Benchmark for ZnRh2O4 spinel

Lattice constant a
- measured: 8.54 Å (spinel)
- measured: 8.505 Å (cubic spinel, 300 K, powder X-ray diffraction)
- measured: 8.52 Å (spinel)
- calculated, DFT (r2SCAN): 8.533 Å
- calculated, DFT-PBE: 8.617 Å
- calculated, DFT-PBEsol: 8.496 Å

Band gap
- measured: 2.1 eV (optical gap, absorption onset, p-type)
- measured: 2.2 eV (spinel, approximate value)
- calculated, optB88-vdW: 0.99 eV
- calculated, r2SCAN+rVV10: 1.38 eV
- calculated, DFT (LDA): 0.80 eV
- calculated, DFT-PBE: 0.86 eV
- calculated, evGW0: 2.56 eV
- calculated, LDA+U: 0.80 eV
- calculated, DD-RSH-CAM with spin-orbit coupling: 3.70 eV
- calculated, PBEsol+U: 0.86 eV
- calculated, GW (G0W0@r2SCAN): 2.33 eV
- calculated, DFT-PBEsol: 0.85 eV
- calculated, PW91: 0.96 eV
- calculated, DFT (r2SCAN): 1.37 eV
- calculated, LDA (VWN): 0.72 eV
- calculated, hybrid DFT (HSE06): 2.90 eV

Volume
- measured: 11.12 Å³/atom (diffraction)
- calculated, CHGNet 0.3.0 (machine-learned potential): 11.57 Å³/atom
- calculated, DFT-PBEsol: 10.95 Å³/atom
- calculated, PET-OMat-S+D3(BJ) (machine-learned potential): 11.19 Å³/atom
- calculated, MACE-MPA-0 (machine-learned potential): 11.55 Å³/atom
- calculated, revPBE: 11.69 Å³/atom
- calculated, DFT-PBE: 11.43 Å³/atom
- calculated, DFT (r2SCAN): 11.05 Å³/atom
- calculated, r2SCAN+D3(BJ)-ATM: 10.99 Å³/atom
- calculated, r2SCAN+rVV10: 10.95 Å³/atom
- calculated, PET-MAD-S 1.6 (machine-learned potential): 11.05 Å³/atom
- calculated, DFT (LDA): 10.66 Å³/atom
- calculated, hybrid DFT (HSE06): 10.96 Å³/atom
- calculated, SevenNet-l3i5 (machine-learned potential): 11.56 Å³/atom